Computed values

Crystal  Symmetry  Case  Method  Result  measured
Ca1 N3 Ti2  P-3m1, #164  -  r2SCAN with the coupling to phonons  Sommerfeld coefficient γ in r2SCAN 7.05 mJ/(mol K²)  -
Al8 Ir3 Th2 Ti1  Cmcm, #63  -  DFT-r2SCAN  volume 17.5 Å³ per atom  -
LaCoSi3  I4mm  -  isotropic Eliashberg theory in PBEsol  superconducting temperature by isotropic Eliashberg theory 0.2 K  -
Cd1 Na2 Te2  Ibam, #72  -  r2SCAN+rVV10  volume 30.7 Å³ per atom  -
B2 O6 Rb1 Sb1  Pmn21, #31  -  DFT-r2SCAN  volume 13.3 Å³ per atom  B2 O6 Rb1 Sb1 (Cc): volume = 12.67 Å³/atom (293 K, diffraction)
F1 Mg1 O5 P1 Ti1  P212121, #19  -  DFT-r2SCAN  highest zone-centre line's slope with pressure 3.78 cm⁻¹ per GPa; highest zone-centre line's Grüneisen parameter 0.35; highest Raman-active line's slope with pressure 3.78 cm⁻¹ per GPa; bulk modulus under hydrostatic pressure 102 GPa; highest vibration at Γ, without the longitudinal shift 1098 cm⁻¹  -
Hf1 O35 Ta15  Amm2, #38  -  DFT-r2SCAN  volume 12.8 Å³ per atom  -
Ba1 Bi1 Ra1  I4/mmm, #139  wavelength: 633, thickness: 10  r2SCAN+rVV10, from the optical spectrum  plasma energy of the free electrons 1.72 eV  -